Crystal  Space group  System  Theory  Cell volume per atom [Å³ per atom]  experiment
TaAs2  P6222  at 10 GPa  r²SCAN  16  -
CuSiAsS  R3m, No. 160  -  PBEsol  19  -
Al2BP3  P3m1, No. 156  +2% axial strain in the [0001] direction  PBEsol  18  -
In2Se3  Cm, No. 8  -  r²SCAN+D3(BJ)  26  In2Se3 (R-3m): volume = 27.85 Å³/atom (diffraction)
In2Ga4PAs5  P3m1, No. 156  -  SevenNet-l3i5+D3(BJ) (machine-learned potential)  24  -
Al4BiAsSb2  R3m, No. 160  -  SCAN0  28  -
Fr2AsCl5  I4mm, No. 107  -0.75% (001) biaxial strain  PBEsol  35  -
ZnCdSe2  P3m1, No. 156  superlattice with 1/1 periodicity  LDA  24  -
IrNi2InC  P4/mmm, No. 123  -  LDA  12  -
SrTlGaP2  C2/m  -  HSE06  25  -
SrIrO3  Imma, No. 74  -  PET-OMat-S (machine-learned potential)  13  -
Ga4C3  R-3m, No. 166  -0.8% (0001) biaxial strain  PBEsol  12  -